Q: What does DFT-r2SCAN give for K2NiF4-type Ca2SiO4 (+2% equibiaxial strain in (110))?
A: The calculated E_gap is 4.80 eV.

Q: What does DFT-PBE give for a 2D form of MoO3 (biaxially strained in plane by +1.5%)?
A: The ionisation energy is 8.59 eV.

Task: estimate the DFT (LDA) result for ScGe2SbSe5 (space group P3m1) (+3% uniaxial deformation along [1-100]).
Answer: E_strain 5.081 meV/atom and axial stress under uniaxial loading (tensile positive) 2.205 GPa

Task: estimate the SevenNet-0 (machine-learned potential) result for TiZr3Se8 (space group Pmm2) (remark: doubtful: it relaxed to a cell whose proportions differ from the given one's by over 8%).
Answer: shear modulus (VRH average) 8.36 GPa, modulus of elasticity (Hill average) 21.49 GPa, polycrystalline Poisson's ratio ν (Hill average) 0.285, longitudinal wave speed cL in a polycrystal 2.529 km/s, vt (polycrystal) 1.386 km/s and ΘD (elastic) 147.6 K

Q: What does DFT-r2SCAN give for SnInAg2 (space group P3m1) (remark: doubtful: it includes the strain energy of another functional's geometry)?
A: The formation enthalpy is 0.11 eV per atom.

In experiments on ZrBaO3 (Pm-3m), the band gap is 4.8 eV (cubic perovskite, powder, UV-visible spectroscopy).
Q: What does GLLB-SC give for cubic ZrBaO3?
A: The calculated E_gap is 6.11 eV.

Q: What does DFT-PBEsol give for TiSrLiH6 (space group F-43m) (under uniaxial strain of -3% in the [111] direction, other dimensions fixed)?
A: The maximum site-projected spin moment is 0.639 μB, the E_strain is 2.533 meV/atom and the axial stress under uniaxial loading (tensile positive) is -1.563 GPa.

Task: estimate the DFT-PBEsol result for Al4NiCoRu2 (space group R-3m).
Answer: formation enthalpy -0.66 eV per atom

Task: estimate the mBJ result for InAlAg2Te4 (space group I-4).
Answer: electron band mass 0.16 m0

Q: What does MACE-MPA-0 (machine-learned potential) give for Ga6PdLa (space group P4/mmm)?
A: The mean atomic volume is 19.7 Å³/atom.

Task: estimate the PET-OMat-S (machine-learned potential) result for Sn4NbSc (space group I422).
Answer: K0 61 GPa

Q: What does DFT-PBEsol give for C11b MoGe2 (-1% equibiaxial strain in (001))?
A: The (001) out-of-plane strain is 0.508 %.